Calculated properties

Task: estimate the PBEsol result for a C_Si center (site 1 of 4) in SiO₂ (space group No. 5) (12.5% C).
Answer: average of the 4 shortest interatomic distances from the doping site 1.392 Å and volume change per atom -14.28 %

Task: estimate the HSE12 result for the Pb₂CaTe₃ (010) surface (space group No. 71) (12.8 Å film).
Answer: electron affinity χ 2.86 eV

Task: estimate the HSE06 result for the CuCo₂Nb (110) surface (space group No. 225) (6.1 Å film).
Answer: density of states within about 0.2 eV of the Fermi energy 0.612 states/eV per atom

Q: What does HSE06+D3(BJ) give for the LaCO (010) surface (space group No. 12) (5.9 Å film)?
A: The ionisation energy is 5.11 eV.

Q: What does PET-OMAD-S+D3(BJ) (machine-learned potential) give for InKIBr₂ (space group No. 1)?
A: The G_Hill is 3.54 GPa, the Hill-averaged Young's modulus is 9.97 GPa, the highest zone-center phonon frequency of the computed cell is 164.3 cm⁻¹, the ΔH_mix relative to KInI₃ (R3) and KInBr₃ (R3) is 1.904 meV/atom, the Poisson's ratio (Voigt–Reuss–Hill average) is 0.406 and the polycrystalline longitudinal sound velocity is 2.320 km s⁻¹.

Task: estimate the PBEsol result for La₂MgSiO₆ (space group No. 87) (remark: without LO-TO splitting).
Answer: highest Γ-point phonon frequency 760 cm⁻¹

Q: What does vdW-DF2 give for a Ta_Zr center in Ga₅IrZr (space group No. 123) (1 in 4)?
A: The density of states within about 0.4 eV of the Fermi energy is 0.412 states/eV per atom.

Task: estimate the r2SCAN+D3(BJ) result for a V_I× center in TiClI₂ (space group No. 63) (32-atom cell, from the pure elements).
Answer: formation energy E_f 2.20 eV

Task: estimate the PET-OMAD-S (machine-learned potential) result for Mo₂WNb₃ (space group No. 74).
Answer: lowest zone-center optical phonon frequency (negative if imaginary) 114.8 cm⁻¹

Task: estimate the PBEsol result for α-Bi₂O₃ (space group No. 14).
Answer: electron effective mass 0.99 mₑ

Q: What does r2SCAN give for a V_Y× center (next to 3 As, 2 P and 1 S) in Y₈As₄P₃S (space group No. 166) (32-atom cell, from the pure elements)?
A: The formation energy E_f is 5.81 eV.

Q: What does DD-r2SCANH give for a Zn_Tl center in AlTl₂F₅ (space group No. 63) (1 in 8)?
A: The theoretical HOMO-LUMO gap is 3.872 eV, the net spin magnetic moment per cell is 1 μ_B and the highest spin magnetic moment among all atomic sites is 0.222 μ_B.

Task: estimate the HSE06 result for an I_Se center (site 2 of 3) in CuY₃SiSe₇ (space group No. 173) (1 in 14) (remark: doubtful).
Answer: net spin magnetic moment per cell 0.167 μ_B and highest spin magnetic moment among all atomic sites 0.034 μ_B

Task: estimate the HSE06 result for the Al₆Cu₂AgNi (112̄0) surface (space group No. 156) (4.1 Å film).
Answer: theoretical VBM–CBM gap 0.00 eV

Q: What does LDA give for the GaZn₂NO₂ (100) surface (space group No. 36) (14.4 Å film) (remark: doubtful: it includes the strain energy of another functional's geometry)?
A: The surface energy γ is 1.00 J/m².

Task: estimate the HSE06 result for the Pd₂CoFe (100) surface (space group No. 139) (7.5 Å film) (remark: doubtful: the cells may be in different spin or electronic states, so their differences needn't come from the stated change).
Answer: density of states within about 0.2 eV of the Fermi energy 0.258 states/eV per atom and spin polarization near EF -28.63 %

Q: What does HSE06 give for ordered Zr₅Mo₀.₅W₀.₅ (space group No. 2)?
A: The V/N is 21.9 Å³/atom.

Task: estimate the PBEsol result for an In_Au center in ZnAu₂Pt (space group No. 123) (1 in 16).
Answer: ΔE_sub -0.31 eV

Q: What does mBEEF give for a Mn_Li center (3-fold site) in TiLi₂TeO₆ (space group No. 146) (1 in 8) (remark: doubtful: the moment doesn't fit the electron count, so bands are partly filled on this k-mesh)?
A: The theoretical largest spacing between adjacent energy levels near the Fermi level is 0.978 eV and the theoretical HOMO-LUMO gap is 0.000 eV.
Experiment gives undoped TiLi2TeO6 (Pnn2) a band gap of 3.67 eV.

Task: estimate the HSE06 result for InPdPtLa (space group No. 187).
Answer: density of states within about 0.2 eV of the Fermi energy 0.400 states/eV per atom

Q: What does HSE06 give for a Li_Zn center (4-fold site) in VZn₂O₄ (space group No. 74) (1 in 8)?
A: The ΔE_sub is 0.27 eV.

Task: estimate the PBEsol result for HfSr₂S₄ (space group No. 55).
Answer: bulk modulus B 57 GPa

Task: estimate the PBEsol result for CuNi₃Pt₂ (space group No. 123).
Answer: magnetic moment per atom 0.35 μB per atom

Task: estimate the PBE0 result for Hg substituting for In (site 2 of 4) in In4Ga2AsSb5 (space group P3m1) (1 in 12) (remark: doubtful).
Answer: net spin magnetic moment per cell 0.500 μ_B and highest spin magnetic moment among all atomic sites 0.081 μ_B

Q: What does mBEEF give for Co₂NbMg (space group No. 123) (remark: doubtful: it includes the strain energy of another functional's geometry)?
A: The formation energy is -0.15 eV per atom.

Task: estimate the WC result for BiGaPt₂Zr₂ (space group No. 122) (remark: doubtful: it includes the strain energy of another functional's geometry).
Answer: formation energy -0.89 eV per atom

Task: estimate the PBEsol result for a neutral N vacancy in La3N2S (space group P-3m1) (24-atom cell).
Answer: density of states within about 0.4 eV of the Fermi energy 0.428 states/eV per atom

Q: What does HSE06 give for the In₂AgCa₃ (110) surface (space group No. 123) (7.8 Å film)?
A: The theoretical VBM–CBM gap is 0.00 eV.

Q: What does HSE06 give for a V_Al× center (next to 6 Ni) in Al₂CuNi₃Hf₂ (space group No. 156) (32-atom cell)?
A: The density of states within about 0.4 eV of the Fermi energy is 0.394 states/eV per atom.

Q: What does r2SCAN give for a Sn_Ga center (next to 3 As and 1 Sb) in GaIn₂As₂Sb (space group No. 1) (1 in 6)?
A: The lattice parameter a is 4.386 Å, the unit-cell edge length b is 8.657 Å, the cell parameter along the c axis is 9.711 Å, the average of the 4 shortest interatomic distances from the doping site is 2.752 Å and the volume change per atom is 1.764 %.

Q: What does r2SCAN+rVV10 give for GeO (space group No. 44)?
A: The electron effective mass is 0.76 mₑ.

Q: What does PBEsol give for a Sn_As center in PdAsO₄ (space group No. 109) (1 in 6)?
A: The ΔE_sub is -1.55 eV.